DFT results

compound; symmetry; functional; mean atomic volume [Å3/atom]; expt.
NaCaPO₄ (sodium calcium phosphate); P3m1; r2SCAN+rVV10; 12.7; NaCaPO4 (Pna21): volume 12.04 Å³/atom (diffraction)
beta-bismuth monoiodide; -; r2SCAN+rVV10; 40.5; volume 39.78 Å³/atom (diffraction)
Cr2VMoO8; C2; r2SCAN+U; 10.3; -
SrCu2Cl6; P-1; r2SCAN+rVV10; 25.1; -
LiCuFeF₆; P4₂nm; r2SCAN+U; 11.1; -
NaHfReH₆; F4̄3m; DFT (r2SCAN); 8.4; -
PbFe₂O₄; Ama2; r2SCAN+U; 15.7; -
ordered ZnSiAs₀.₅P₁.₅; P222₁; r2SCANh; 19.5; -
SrZrTeO₆; P312; DFT (r2SCAN); 14.9; -
Pd₂RhSe₆; R3̄; DFT (r2SCAN); 20.4; -
Ba₂Cd₃Al; Pma2; r2SCAN+rVV10; 30.1; -
rocksalt sodium fluoride; -; DFT (r2SCAN); 12.1; volume 12.49 Å³/atom (341 K, diffraction)